Calculated properties

crystal; space group; theory; V/N [Å³/atom]; lab value
EuMoO3N; Cc; r2SCAN; 13.1; -
BeB2O4; #36; r2SCAN; 6.9; -
BaMnBiF; #129; r2SCAN+rVV10; 25.1; -
famatinite Cu3SbS4; I-42m; HSE06; 19.7; volume = 19.55 Å³/atom (diffraction)
NaFe2Mo3O12; #2; r2SCAN+U; 14.4; volume = 14.33 Å³/atom (293 K, diffraction)
BaMg2(AsO4)2; #148; r2SCAN; 13.0; -
LaRuRhGa3; #187; r2SCAN; 17.9; -
ScMoO4(IO3); P-1; r2SCAN+D4; 15.0; -
PbBPO5; P3121; HSE06; 12.0; volume = 11.55 Å³/atom (diffraction)
K2Sr2CuO2(CO3)2; #64; r2SCAN; 13.4; -
K6Lu5VO12; P-3m1; r2SCAN+U; 14.8; -
RbCuZrSe3; #63; r2SCAN+rVV10; 24.9; -
LiNbN2; #194; r2SCAN+rVV10; 10.5; -
cesium strontium bromide; #62; PBE; 42.3; -
manganese(III) arsenate; #15; r2SCAN+U; 11.8; MnAsO4 (P21/c): volume = 11.89 Å³/atom (293 K, diffraction)
Bi2U2Ta2O13; #1; r2SCAN; 12.5; -
Cs3Lu2Cl9; P-3m1; r2SCAN; 32.0; -
AgBi2VO6; #4; r2SCAN; 15.0; -
Hf3Ir2Pt13Sn2; #10; PBE; 16.4; -
BaNiC2; #38; r2SCAN+rVV10; 15.6; -
CaFeVO5; #19; r2SCAN; 12.4; -
monoclinic lutetium oxyfluoride; -; r2SCAN; 13.3; -
CuCrF6; R-3; r2SCAN+U; 11.2; -
Mn4AsCl5; #10; r2SCAN+U+rVV10; 23.7; -
CsAuTeO5; #12; r2SCAN; 28.3; -
Ho2(BF4)3F3; R3c; HSE06; 13.2; -
SrCrP; #129; r2SCAN+rVV10; 24.4; -
Ni2ZrS4; #12; r2SCAN+rVV10; 17.5; -
potassium triselenide; #36; r2SCAN+rVV10; 29.9; volume = 30.89 Å³/atom (diffraction)
zinc telluride; #194; PBE; 30.6; ZnTe (F-43m): volume = 28.08 Å³/atom (diffraction)
WMoO6; R3; r2SCAN; 13.5; -
AgAl3As2Te2; #115; r2SCAN; 26.6; -